GeSiO4(100) surface (No. 65), 15.2 Å film
functional: PBEsol+D3
electron affinity: 5.12 eV

In4AsPSb2 (No. 6)
functional: PBE+D2
remark: doubtful: it includes the strain energy of another functional's geometry
E_form: 0.14 eV/atom

Be2CdZnTe3Se(010) surface (No. 8), 10.3 Å film
functional: DFT (r2SCAN)
VBM depth below vacuum: 5.72 eV

aluminum monoxycarbide(11-20) surface (No. 187), 8.7 Å film
functional: HSE06@PBE
calculated direct band gap: 3.461 eV

D023 zirconium trialuminide (No. 139)
functional: EAM (force field)
V/N: 18.5 A^3/atom
experiment: volume 17.28 Å³/atom (diffraction)

Hf3SSe5 (No. 156), neutral interstitial H atom (H_i), 36-atom cell
functional: DFT (PBE)
remark: doubtful: the moment doesn't fit the electron count, so bands are partly filled on this k-mesh
net spin magnetic moment per cell: 0.747 μB
largest atomic spin magnetic moment: 0.175 μB

InSe (R3m), sheet, 2 layers
functional: DFT-LDA
VBM depth below vacuum: 5.86 eV

TaZrS4 (No. 10), two-dimensional crystal, 4 layers
functional: DFT (PBEsol)
DOS near EF (about ±0.2 eV): 0.365 states/eV per atom

KNaH2 (P4/mmm), (110) surface, 7.7 Å film
functional: optB88-vdW
VBM depth below vacuum: 3.79 eV

LiMnVO4 (No. 63), N on the O site (N_O) (4-fold site), 6.25% N
functional: PBE+U
remark: not the ground state
net spin magnetic moment per cell: 19 μB
largest atomic spin magnetic moment: 4.585 μB

SnGe2SeTe2 (P3m1)
functional: DFT-LDA
remark: without LO-TO splitting
ω_max(Γ): 178 cm^-1

Ta3NbC4 (No. 221)
functional: DFT (PBEsol)
ρ_calc: 12.93 g/cm^3
mean nearest-neighbor separation: 2.222 angstrom
lattice parameter a: 4.444 angstrom
average bond length from Ta to its 6 closest atoms: 2.222 angstrom
average bond length from Nb to its 6 closest atoms: 2.222 angstrom

TaMoSSe3 (No. 156), neutral S-on-Se antisite defect (SSe) (site 1 of 3), 24-atom cell, from the pure elements
functional: DFT (PBE)
remark: doubtful: it includes the strain energy of another functional's geometry
formation enthalpy: -0.65 eV

hcp Ru (P63/mmc)
functional: DFT (PBEsol)
V/N: 13.5 A^3/atom
experiment: volume 13.55 Å³/atom (diffraction)

low cristobalite (silicon dioxide), neutral interstitial Cu atom (Cu_i), 24-atom cell
functional: DFT (PBEsol)
maximum host-atom displacement: 0.046 angstrom

YCu4Al8 (No. 71), neutral Y-on-Al antisite defect (YAl) (14-fold site), 26-atom cell
functional: DFT (PBEsol)
DOS near EF (about ±0.4 eV): 0.322 states/eV per atom

molybdenum phosphide(11-20) surface (No. 194), 4.8 Å film
functional: DFT (PBEsol)
WF: 4.51 eV

Ti3CN2 (No. 139)
functional: WC
DOS near EF (about ±0.2 eV): 0.345 states/eV per atom

CdAl4 (No. 166)
functional: DFT (PBEsol)
DOS near EF (about ±0.2 eV): 0.429 states/eV per atom

In2Al3P5(100) surface (No. 44), 4.0 Å film
functional: hybrid DFT (HSE06)
calculated direct band gap: 2.738 eV

In3As2Sb(11-20) surface (No. 156), 6.6 Å film
functional: DFT (PBE)
electron affinity: 4.32 eV

Sb2Se3 (Pnma), sheet, 2 layers
functional: PET-OMat-S+D3(BJ) (machine-learned potential)
cleavage energy Ecl: 0.53 J/m2

NdLaBr4 (No. 12)
functional: PBE+D3(BJ)
net spin moment: 0.71 Bohr magnetons per atom

rock-salt SnTe (Fm-3m)
functional: DFT (r2SCAN)
remark: doubtful: it includes the strain energy of another functional's geometry
E_form: -0.25 eV/atom
experiment: formation enthalpy -60.6 kJ/mol (give or take 0.043, at 298 K, by mass spectrometry of the vapour)

Zr2TiSe6, sheet
functional: hybrid DFT (HSE06)
calculated bandgap energy: 0.86 eV

L12 MnPt3(111) surface (No. 221), 6.7 Å film
functional: DFT (PBEsol)
remark: doubtful
spin polarization near the Fermi level: 0.19 %

CaMgC2N4 (No. 12)
functional: DFT (PBEsol)
lattice parameter a: 9.831 angstrom
unit-cell parameter b: 3.447 angstrom
unit-cell edge length c: 6.022 angstrom
ρ_calc: 2.398 g/cm^3
mean nearest-neighbor separation: 1.500 angstrom
conventional-cell β: 101.4 degrees

WSSe (No. 160), two-dimensional crystal, 1 layer
functional: MS2
remark: doubtful
electron affinity: 4.05 eV

Ga2AlAs3 (No. 156)
functional: PET-OMat-S (machine-learned potential)
V/N: 23.7 A^3/atom

zinc-blende GaAs (F-43m), neutral Ga-on-As antisite, 32-atom cell, As-rich
functional: DFT (r2SCAN)
remark: doubtful: it includes the strain energy of another functional's geometry
formation enthalpy: 3.39 eV

1T-HfS2 (P-3m1), sheet, 2 layers
functional: vdW-DF-cx
calculated direct band gap: 1.934 eV

beta-Mg2P2O7 (C2/m)
functional: HSE06@PBE
calculated direct band gap: 7.608 eV